Simulation summary

silicon diselenide in P4_12_12, #92 was studied in HSE06 (remark: doubtful), where its formation energy equals -0.1 eV/atom. Measurements on SiSe2 (phase not stated) find a formation enthalpy of -177.6 kJ/mol (single crystal, 298.15 K, fluorine combustion calorimetry).

Within r2SCAN, MoRu3Al2 in P4/mmm, #123 (with the lattice vectors of MoRu3Si2) (remark: without LO-TO splitting) is found to have a highest zone-center phonon frequency of 370 cm-1.

Within r2SCAN, Ti3VC3N in R3m, #160 is found to have a volume of 10 Å³/atom.

Within r2SCAN, ordered Ga0.25Al0.75N in P-4m2, #115 is found to have a mean lattice thermal conductivity at 300 K of 126.9 W/(m K), a lattice thermal conductivity across the c axis at 300 K of 151.8 W/(m K), a lattice thermal conductivity along the c axis at 300 K of 76.94 W/(m K) and a mean lattice thermal conductivity at 300 K with a single isotope of each element of 131.8 W/(m K).

Within PBEsol, ordered Hf0.5Ti1.5Zn in P4mm, #99 is found to have an elastic constant C33 of 143.6 GPa, an elastic constant C44 of 112.7 GPa, a Drude plasma energy (mean over directions) of 3.711 eV, a Drude plasma energy (in the basal plane) of 4.017 eV, a Drude plasma energy (along c) of 3.008 eV and a resistivity times mean free path, ρλ (mean over directions) of 10.97 10⁻¹⁶ Ω m².

CsRbAlInO4 in P2/m was studied in SevenNet-0 (machine-learned potential), where its lowest optical phonon at the zone centre (negative if imaginary) equals -128.5 cm⁻¹.

Within SOGGA11, Ta2HfW3 in Cmmm, #65 (with the lattice vectors of Ta2NbW3) is found to have a computed band gap of 0.0 eV.

Ir4PtAl5 in P4/mmm, #123 was studied in PBEsol (remark: without LO-TO splitting), where its highest zone-center phonon frequency equals 436 cm-1.

trilayer nickelate La438 was studied in MGGAC, where its density of states within about 0.4 eV of the Fermi level equals 0.164 states/eV per atom, its spin polarisation near the Fermi level equals -27.34 % and its largest spin moment on one atom equals 0.747 μB.

Within PET-MAD-S 1.6 (machine-learned potential), SrPt3In2 in P6/mmm, #191 (with the lattice vectors of SrPt3Al2) (remark: without LO-TO splitting) is found to have a highest zone-center phonon frequency of 320 cm-1.

InAl2P2As in P3m1, #156 (biaxially strained by +3% in the (10-10) plane) was studied in PET-MAD-S 1.6 (machine-learned potential), where its mean lattice thermal conductivity at 300 K equals 22.51 W/(m K), its lattice thermal conductivity across the c axis at 300 K equals 28.01 W/(m K), its lattice thermal conductivity along the c axis at 300 K equals 11.51 W/(m K) and its mean lattice thermal conductivity at 300 K with a single isotope of each element equals 22.53 W/(m K).

Hg5Se2Te3 in I-4m2 was studied in r2SCAN, where its volume equals 33 Å³/atom.

TaPt2 in I4/mmm, #139 was studied in LDA, where its volume equals 16 Å³/atom. As measured, TaPt2 (Cmcm) has a volume of 15.90 Å³/atom (diffraction).

Y2RuCo3 in R-3m, #166 (with the lattice vectors of Sc2RuCo3) was studied in PBEsol+DMFT, where its largest lasting moment of a d shell in the paramagnet equals 0.334 μB, its largest instantaneous moment of a d shell equals 1.492 μB and its mass enhancement of the quasiparticles equals 1.502.

Hg3ZnS2Se2 in Cmm2, #35 was studied in Stillinger-Weber (force field), where its lowest optical phonon at the zone centre (negative if imaginary) equals 68.60 cm⁻¹.

Within PBEsol, Ca2CuZn3 in R-3m, #166 (remark: without LO-TO splitting) is found to have a highest zone-center phonon frequency of 208 cm-1.